Computed values

Calculations on SnPbSTe (R3m) with r2SCAN meta-GGA yield an E$_f$ of -0.45 eV per atom. With PET-OMat-S (machine-learned potential), we obtain for monoclinic RuNiSi$_2$ (#4) an E$_f$ of -0.59 eV per atom. With DFT-LDA, we obtain for rhombohedral ordered Zn$_{0.5}$Cd$_{0.5}$Se (#160) (remark: doubtful: it includes the strain energy of another functional's geometry) an E$_f$ of -0.57 eV per atom. Calculations on orthorhombic SnSi$_2$ (#44) with PET-MAD-S 1.6 (machine-learned potential) yield an E$_f$ of 0.13 eV per atom. Calculations on TiS2 (P-3m1) with RPBE (remark: doubtful: it includes the strain energy of another functional's geometry) yield an E$_f$ of -1.13 eV per atom. Experiment gives it a formation enthalpy of -407.1 kJ/mol (hexagonal, 298 K). Calculations on YAl3F12 (Im-3m) with MS2 (remark: doubtful: it includes the strain energy of another functional's geometry) yield an E$_f$ of -3.53 eV per atom. Calculations on SnSi4C3Ge2 (I-4m2) with r2SCAN meta-GGA (remark: doubtful: it includes the strain energy of another functional's geometry) yield an E$_f$ of 0.37 eV per atom. With GGA-PBEsol, we obtain for spinel MgAl$_2$S$_4$ an E$_f$ of -1.23 eV per atom. With GGA-PBEsol, we obtain for orthorhombic ordered Ta$_{0.5}$Nb$_{0.5}$N (#44) (remark: doubtful: it includes the strain energy of another functional's geometry) an E$_f$ of -1.33 eV per atom. With PET-MAD-S 1.6 (machine-learned potential), we obtain for monoclinic SnSi$_5$C$_6$ (#6) an E$_f$ of -0.08 eV per atom. Calculations on monoclinic MnCo$_3$Pt$_2$Ni$_2$ (#12) with GGA-PBEsol yield an E$_f$ of -0.06 eV per atom. With MACE-MPA-0 (machine-learned potential), we obtain for orthorhombic LuLaTe$_6$ (#38) (remark: doubtful: it includes the strain energy of another functional's geometry) an E$_f$ of -0.97 eV per atom. With r2SCAN+D3(BJ)-ATM, we obtain for orthorhombic YScInN$_3$ (#44) an E$_f$ of -1.37 eV per atom. With PET-MAD-S 1.6 (machine-learned potential), we obtain for a 2D form of orthorhombic Sb$_2$Se$_3$ (#62) (1-layer-thick film) (remark: doubtful: it includes the strain energy of another functional's geometry) an E$_f$ of -0.23 eV per atom. With r2SCAN meta-GGA, we obtain for hexagonal Pd$_6$Si$_2$Ge (#174) (remark: doubtful: it includes the strain energy of another functional's geometry) an E$_f$ of -0.65 eV per atom. Calculations on hexagonal TiCu (#187) with GGA-PBE (remark: doubtful: it includes the strain energy of another functional's geometry) yield an E$_f$ of 0.12 eV per atom. Experiment gives TiCu (P4/nmm) a formation enthalpy of -22.2 kJ/mol (powder, calorimetry). Calculations on a 2D form of CrCl$_3$ with GGA-PBEsol yield an E$_f$ of -1.18 eV per atom. With r2SCAN meta-GGA, we obtain for orthorhombic MoGeSi (#43) an E$_f$ of -0.15 eV per atom. With PET-OMat-S (machine-learned potential), we obtain for Y3TiCd5Si6 (P31m) an E$_f$ of -0.26 eV per atom. With MACE-MPA-0 (machine-learned potential), we obtain for orthorhombic Zn$_3$SeTe$_2$ (#44) an E$_f$ of -0.56 eV per atom. With PET-OMAD-S (machine-learned potential), we obtain for W5Mo (Cmmm) an E$_f$ of 0.00 eV per atom. With GGA-PBE, we obtain for orthorhombic Pb$_4$Hf$_2$ZrSnO$_{12}$ (#38) (remark: doubtful: it includes the strain energy of another functional's geometry) an E$_f$ of -2.29 eV per atom. With PET-OMAD-S+D3(BJ) (machine-learned potential), we obtain for rhombohedral ordered SnS$_{1.5}$Te$_{0.25}$Se$_{0.25}$ (#160) an E$_f$ of -0.48 eV per atom. Calculations on tetragonal LaYB$_4$C$_4$ (#83) with PET-MAD-S 1.6 (machine-learned potential) yield an E$_f$ of -0.56 eV per atom.